Computed values

According to DD-r²SCANH with spin-orbit coupling, AsO5Ta [P4_12_12] has an excess of the least direct gap over the band gap by DD-r2SCANH of 0.00 eV.
According to r²SCAN+rVV10, Bi12O20Ta [I23] has a density of 9.34 g/cm³, an energy above competing phases of 43 meV/atom, a cohesive energy of 4.40 eV/atom and a states at Fermi level of 0.14 per eV per atom.
At the r²SCAN level, a Co6TiW(100) slab [Fm-3m] shows a surface energy of 2.70 J/m².
At the r²SCAN+rVV10 level, Ga2Ge2KN2Th2 [P-3m1] shows a density of 6.60 g/cm³, an energy above competing phases of 17 meV/atom, a cohesive energy of 5.12 eV/atom and a states at Fermi level of 0.10 per eV per atom.
At the r²SCAN+rVV10 level, AsB [R-3m] shows a volume of 13.8 Å³ per atom. As measured, AsB (F-43m) has a volume of 13.63 Å³/atom (diffraction).
According to r²SCAN, Hf9InO21Ta [P-1] has a formation energy of -3.56 eV per atom.
At the r²SCAN level, the (01-18) surface of Zr4C2ON [R-3m] shows a work function of 2.46 eV.
According to r²SCAN+rVV10, Se3Sn2 [C2/m] has a bulk modulus of 26 GPa.
According to r²SCAN+rVV10, NaSrAlH2F4 [P3] has a volume of 12.2 Å³ per atom.
According to r²SCAN+rVV10, CeO4Th [P-3m1] has a computed band gap of 1.47 eV.
According to r²SCAN+rVV10, AsIr2P3 [P2_1] has a formation energy of -0.76 eV per atom.
At the r²SCAN+rVV10 level, KTb2I7 [C2/m] shows a density-of-states mass of the electrons of 4.01 mₑ, a density-of-states mass of the holes of 10.09 mₑ, an electrons' least distance to the next band, among the states near their edge of 0.01 eV, an electron mass in the lightest direction of 2.58 mₑ, an electron mass in the heaviest direction of 6.83 mₑ and a distance from the electrons' edge to the other spin's of 0.00 eV.
At the r²SCAN level, AlBaLaO6Ti [F-43m] shows a shear modulus of 121 GPa and a Young's modulus of 299 GPa.
According to HSE06, Cu3Ta7O19 [P63/m] has a computed least direct gap of 2.69 eV, a density of 8.62 g/cm³ and an energy above competing phases of 15 meV/atom.
According to r²SCAN+D4, S8Se8TiW7 [P3m1] has a formation energy of -0.79 eV per atom.
At the HSE06 level, NdHfGeTaO8 [C2] (remark: 4f levels left out) shows a computed band gap of 5.51 eV.